Simulation summary

According to HSE06, Sn2CaSe3 (P-3m1) has a strong-absorption edge at α = 10 × 10⁴ cm⁻¹ of 2.059 eV, a spectral reflectance at 589 nm of 40.80 %, a refractive index at a wavelength of 589 nm of 4.469, an extinction coefficient at 589 nm of 0.536, a refractive index at a wavelength of 193 nm of 0.994 and an extinction coefficient at 193 nm of 1.919.

At the revTPSS level, K2LaYO4 (P2/m) shows a strong-absorption edge at α = 10 × 10⁴ cm⁻¹ of 4.429 eV, a spectral reflectance at 589 nm of 11.08 %, a refractive index at a wavelength of 589 nm of 1.998, an extinction coefficient at 589 nm of 0.000, a refractive index at a wavelength of 193 nm of 2.273 and an extinction coefficient at 193 nm of 0.961.

At the HSE06 level, AgAlTiSe4 (I-4) shows a strong-absorption edge at α = 10 × 10⁴ cm⁻¹ of 2.685 eV, a spectral reflectance at 589 nm of 23.57 %, a refractive index at a wavelength of 589 nm of 2.887, an extinction coefficient at 589 nm of 0.000, a refractive index at a wavelength of 193 nm of 2.242 and an extinction coefficient at 193 nm of 1.203.

According to HSE06+D3(BJ), HfO3 (Cmcm) (-0.5% biaxial strain in the (010) plane) has a strong-absorption edge at α = 10 × 10⁴ cm⁻¹ of 7.967 eV, a spectral reflectance at 589 nm of 9.627 %, a refractive index at a wavelength of 589 nm of 1.900, an extinction coefficient at 589 nm of 0.000, a refractive index at a wavelength of 193 nm of 2.182 and an extinction coefficient at 193 nm of 0.021.

At the r2SCAN level, calcium hexafluorosilicate (R-3) (uniaxial [0001] strain of +2%, laterally clamped) (remark: doubtful: it relaxed to a cell whose proportions differ from the given one's by over 8%) shows a strong-absorption edge at α = 10 × 10⁴ cm⁻¹ of 9.835 eV, a spectral reflectance at 589 nm of 2.398 %, a refractive index at a wavelength of 589 nm of 1.367, an extinction coefficient at 589 nm of 0.000, a refractive index at a wavelength of 193 nm of 1.427 and an extinction coefficient at 193 nm of 0.000.

At the r2SCAN level, AlGa3In4Sb8 (P-4m2) shows a strong-absorption edge at α = 10 × 10⁴ cm⁻¹ of 1.565 eV, a spectral reflectance at 589 nm of 41.97 %, a refractive index at a wavelength of 589 nm of 4.169 and an extinction coefficient at 193 nm of 2.083.

According to DD-PBE0, Sr4TaSbN2O6 (Amm2) has a strong-absorption edge at α = 10 × 10⁴ cm⁻¹ of 5.331 eV, a spectral reflectance at 589 nm of 11.61 %, a refractive index at a wavelength of 589 nm of 2.034, an extinction coefficient at 589 nm of 0.000, a refractive index at a wavelength of 193 nm of 2.605 and an extinction coefficient at 193 nm of 0.804.

According to PBEsol, TiBaAs2O8 (C2/m) has a strong-absorption edge at α = 10 × 10⁴ cm⁻¹ of 3.449 eV, a spectral reflectance at 589 nm of 12.96 %, a refractive index at a wavelength of 589 nm of 2.125, an extinction coefficient at 589 nm of 0.000, a refractive index at a wavelength of 193 nm of 1.928 and an extinction coefficient at 193 nm of 0.864.

According to HSE06, stannite-type copper zinc germanium sulfide (under uniaxial strain of +2% in the [001] direction) has a strong-absorption edge at α = 10 × 10⁴ cm⁻¹ of 3.075 eV, a spectral reflectance at 589 nm of 20.77 %, a refractive index at a wavelength of 589 nm of 2.672, an extinction coefficient at 589 nm of 0.067, a refractive index at a wavelength of 193 nm of 2.531 and an extinction coefficient at 193 nm of 1.301. As measured, unstrained Cu2ZnGeS4 (I-4) has a refractive index of 2.65 (at 886 nm, variable-angle spectroscopic ellipsometry).

At the DD-r2SCANH level, Al2BiLaO6 (P-3m1) shows a strong-absorption edge at α = 10 × 10⁴ cm⁻¹ of 5.736 eV, a spectral reflectance at 589 nm of 12.17 %, a refractive index at a wavelength of 589 nm of 2.071, an extinction coefficient at 589 nm of 0.000, a refractive index at a wavelength of 193 nm of 2.731 and an extinction coefficient at 193 nm of 0.698.

According to PBEsol, Y2ZnSnO6 (C2/m) has a strong-absorption edge at α = 10 × 10⁴ cm⁻¹ of 4.262 eV, a spectral reflectance at 589 nm of 14.63 %, a refractive index at a wavelength of 589 nm of 2.239, an extinction coefficient at 589 nm of 0.000, a refractive index at a wavelength of 193 nm of 2.700 and an extinction coefficient at 193 nm of 1.122.

At the r2SCAN level, ZrAu3NaSe2S2 (Cmm2) (keeping the NaAg3ZrSe2S2 lattice) shows a strong-absorption edge at α = 10 × 10⁴ cm⁻¹ of 2.054 eV, a spectral reflectance at 589 nm of 28.80 %, a refractive index at a wavelength of 589 nm of 3.219, an extinction coefficient at 589 nm of 0.533, a refractive index at a wavelength of 193 nm of 2.059 and an extinction coefficient at 193 nm of 1.243.

At the HSE06 level, Ga7P2As3Sb2 (Cm) (at 2 GPa) shows a strong-absorption edge at α = 10 × 10⁴ cm⁻¹ of 2.527 eV, a spectral reflectance at 589 nm of 34.02 %, a refractive index at a wavelength of 589 nm of 3.790, an extinction coefficient at 589 nm of 0.189, a refractive index at a wavelength of 193 nm of 1.531 and an extinction coefficient at 193 nm of 2.910.

According to rev-vdW-DF2, BiInSb2S3Te3 (Pm) (remark: doubtful) has a strong-absorption edge at α = 10 × 10⁴ cm⁻¹ of 1.007 eV.

At the HSE06 level, As2TeO6 (Aea2) shows a strong-absorption edge at α = 10 × 10⁴ cm⁻¹ of 4.257 eV, a spectral reflectance at 589 nm of 12.90 %, a refractive index at a wavelength of 589 nm of 2.121, an extinction coefficient at 589 nm of 0.014, a refractive index at a wavelength of 193 nm of 2.354 and an extinction coefficient at 193 nm of 0.949.

According to r2SCAN+rVV10, CdMgGe2O4 (Pmm2) has a strong-absorption edge at α = 10 × 10⁴ cm⁻¹ of 1.681 eV, a spectral reflectance at 589 nm of 28.56 %, a refractive index at a wavelength of 589 nm of 2.735, an extinction coefficient at 589 nm of 1.168, a refractive index at a wavelength of 193 nm of 1.825 and an extinction coefficient at 193 nm of 0.951.

According to PBEsol, Si3GeC6 (Cm) (under uniaxial strain of +1.2% in the [100] direction) has a strong-absorption edge at α = 10 × 10⁴ cm⁻¹ of 3.330 eV, a spectral reflectance at 589 nm of 26.44 %, a refractive index at a wavelength of 589 nm of 3.116, an extinction coefficient at 589 nm of 0.042, a refractive index at a wavelength of 193 nm of 3.567 and an extinction coefficient at 193 nm of 2.218.

At the r2SCAN level, Al2ZnS2TeSe (P1) (keeping the ZnGa2S2TeSe lattice) shows a strong-absorption edge at α = 10 × 10⁴ cm⁻¹ of 3.552 eV, a spectral reflectance at 589 nm of 19.75 %, a refractive index at a wavelength of 589 nm of 2.600, an extinction coefficient at 589 nm of 0.000, a refractive index at a wavelength of 193 nm of 2.358 and an extinction coefficient at 193 nm of 2.054.

At the r2SCAN level, silver aluminate (Pna2_1) (ε_biax = +1% in the (001) plane) shows a strong-absorption edge at α = 10 × 10⁴ cm⁻¹ of 4.151 eV, a spectral reflectance at 589 nm of 11.36 %, a refractive index at a wavelength of 589 nm of 2.009, an extinction coefficient at 589 nm of 0.108, a refractive index at a wavelength of 193 nm of 2.075 and an extinction coefficient at 193 nm of 0.538.

At the HSE06 level, Cu2ZnSiS4 (Pmn21) (-0.75% uniaxial strain along [001]) shows a strong-absorption edge at α = 10 × 10⁴ cm⁻¹ of 4.208 eV, a spectral reflectance at 589 nm of 18.08 %, a refractive index at a wavelength of 589 nm of 2.479, an extinction coefficient at 589 nm of 0.000, a refractive index at a wavelength of 193 nm of 2.680 and an extinction coefficient at 193 nm of 1.336.

According to rev-vdW-DF2, 2H-tungsten ditelluride (at a pressure of 3 GPa) has a strong-absorption edge at α = 10 × 10⁴ cm⁻¹ of 1.379 eV, a spectral reflectance at 589 nm of 47.81 %, a refractive index at a wavelength of 589 nm of 4.922, an extinction coefficient at 589 nm of 1.629, a refractive index at a wavelength of 193 nm of 1.662 and an extinction coefficient at 193 nm of 2.279.

According to r2SCAN, V2Se5 (Pmmn) has a strong-absorption edge at α = 10 × 10⁴ cm⁻¹ of 0.773 eV, a spectral reflectance at 589 nm of 37.07 %, a refractive index at a wavelength of 589 nm of 3.340, an extinction coefficient at 589 nm of 1.547, a refractive index at a wavelength of 193 nm of 1.035 and an extinction coefficient at 193 nm of 1.037.

According to revTPSS, SnGeSe4 (P-42c) has a strong-absorption edge at α = 10 × 10⁴ cm⁻¹ of 2.187 eV, a spectral reflectance at 589 nm of 29.39 %, a refractive index at a wavelength of 589 nm of 3.319, an extinction coefficient at 589 nm of 0.385, a refractive index at a wavelength of 193 nm of 1.639 and an extinction coefficient at 193 nm of 1.909.

According to r2SCAN, HfTi3O8 (P422) has a strong-absorption edge at α = 10 × 10⁴ cm⁻¹ of 3.410 eV, a spectral reflectance at 589 nm of 21.84 %, a refractive index at a wavelength of 589 nm of 2.755, an extinction coefficient at 589 nm of 0.000, a refractive index at a wavelength of 193 nm of 2.413 and an extinction coefficient at 193 nm of 1.708.